Formula, Symmetry, System, Method, Remark, Result, lab value
Cu2Bi2O2SSe, "P4mm, tetragonal", -, DSH, -, calculated Eg 1.41 eV, "BiCuOS0.5Se0.5 (alloy, P4/nmm): band gap = 0.89 eV (infrared diffuse reflectance)"
Sr6HfO8, Fm-3m, -, SevenNet-0 (machine-learned potential), -, ΔHf -2.97 eV atom⁻¹, -
In2Al2PAs3, "R3m, rhombohedral", under +1.12% shear between [1-100] and [11-20], r2SCAN, without LO-TO splitting, ω_max(Γ) 373 cm^-1, -
BaInAlGe2, "P3m1, trigonal", -, HISS, -, volume per atom 26.5 A^3/atom, -
Pt7Cu, "Fm-3m, cubic", -, PBEsol, -, minimum optical phonon frequency ω_min at the Γ point (imaginary modes negative) 86.92 cm^-1, -
Hf2Zr4Ni3Ru3, I4/mmm, -, HSE06, -, calculated Eg 0.00 eV, -
SrBeSbH, "P3m1, trigonal", -, r2SCAN, -, electron band mass 0.47 mₑ, -
HfTiO4, I41/amd, -, PET-OMAD-S (machine-learned potential), -, "isotropic average of the lattice thermal conductivity tensor at 300 K 2.323 W m-1 K-1; κL perpendicular to c at 300 K 2.020 W m-1 K-1; lattice thermal conductivity in the c direction at 300 K 2.928 W m-1 K-1; κl,avg (300 K, no isotope scattering) 2.327 W m-1 K-1", -
Ga2SbB2P5, "Cm, monoclinic", -, WC+SOC, doubtful: the gap is so narrow that the bands may be crossed or inverted, calculated Eg 0.04 eV, -
Zr3S4Te2, "P-3m1, trigonal", -, HSE06, -, calculated Eg 0.00 eV, -
CaCdZn2S4, "Amm2, orthorhombic", "ε_[100] = +1.5%, uniaxial", PBEsol, -, "minimum optical phonon frequency ω_min at the Γ point (imaginary modes negative) 47.48 cm^-1; mean clamped-ion dielectric constant 5.671; n_avg (long-wavelength limit, mean over directions) 2.381", -
InGaB2N4, "I-42m, tetragonal", 4.5 GPa, r2SCAN, -, "minimum optical phonon frequency ω_min at the Γ point (imaginary modes negative) 213.2 cm^-1; isotropic average of the lattice thermal conductivity tensor at 300 K 36.30 W m-1 K-1; κL perpendicular to c at 300 K 36.06 W m-1 K-1; lattice thermal conductivity in the c direction at 300 K 36.78 W m-1 K-1; κl,avg (300 K, no isotope scattering) 36.91 W m-1 K-1", -
SrCO3, R3m, -, r2SCAN, -, electron band mass 0.88 mₑ, -
Hf4PtRh, "P4/mmm, tetragonal", -, HSE06, -, density of states within about 0.2 eV of the Fermi energy 0.603 states/eV per atom, -
Nb5Ru, "Cmmm, orthorhombic", -, PET-OMat-S (machine-learned potential), -, ΔHf -0.14 eV atom⁻¹, -
Mg2CdZnS4, "Amm2, orthorhombic", -, r2SCAN, -, ΔHf -1.27 eV atom⁻¹, -